formula, space group, case, method, volume [A^3/atom], observed
InGa4PSb4, #160, -, DFT-HSE06, 28.4, -
Ti2W, I4/mmm, +1.5% biaxial strain in the (001) plane, DFT-PBEsol, 16.2, -
InAl4AsSb4, #160, +1.5% uniaxial deformation along [11-20], CHGNet 0.3.0 (machine-learned potential), 29.6, -
MgTaI4, #166, -, HSE06+D3(BJ), 28.6, -
PtCu3, #221, -, EAM (force field), 11.8, -
PtAl4Ge, P4/mmm, -, optB88-vdW, 18.4, -
Mg3HgS2Se2, R3m, -, DFT-r2SCAN, 25.3, -
NaYSeTe, I212121, -, DFT-PBEsol, 31.3, -
W8Al3C, #89, -, DFT-HSE06, 14.3, -
CaMg2Te3, #164, -, MACE-MPA-0+D3(BJ) (machine-learned potential), 27.2, -
Ge5SiN8, F-43m, -, PET-OMat-S (machine-learned potential), 9.9, -
Pb3SeTe2, P-3m1, -, DFT-PBEsol, 31.7, -
zinc-blende beryllium telluride, -, under biaxial strain of -1.2% in the (110) plane, PET-OMAD-S (machine-learned potential), 21.7, -
Sr2Cu2NiO2Se2, #139, -, DFT-PBEsol, 16.0, -
β-lead dioxide, -, -0.75% uniaxial deformation along [100], MACE-MPA-0 (machine-learned potential), 14.8, unstrained PbO2 (P42/mnm): volume 13.87 Å³/atom (diffraction)
CdAl2S4 (cadmium thioaluminate), #87, -, mBEEF, 24.4, CdAl2S4 (I-4): volume 22.82 Å³/atom (diffraction)
Y6MoO12, #148, +1.5% uniaxial deformation along [11-20], DFT-PBEsol, 13.3, -
In4PAs2Sb, #111, -, SCAN+rVV10, 28.8, -
Ge3Si11, #160, -, MACE-MPA-0 (machine-learned potential), 21.0, -
RbKSe, #62, -, r²SCAN+D3(BJ)-ATM, 35.3, -
NaCu3O2, #3, -, DFT-PBEsol, 14.1, -
CaAuSi, #51, -, DFT-r2SCAN, 22.1, -
MgLa2N2, #69, -, PET-OMAD-S (machine-learned potential), 19.3, -
YTlSe2, #166, -, DFT-PBEsol, 27.8, -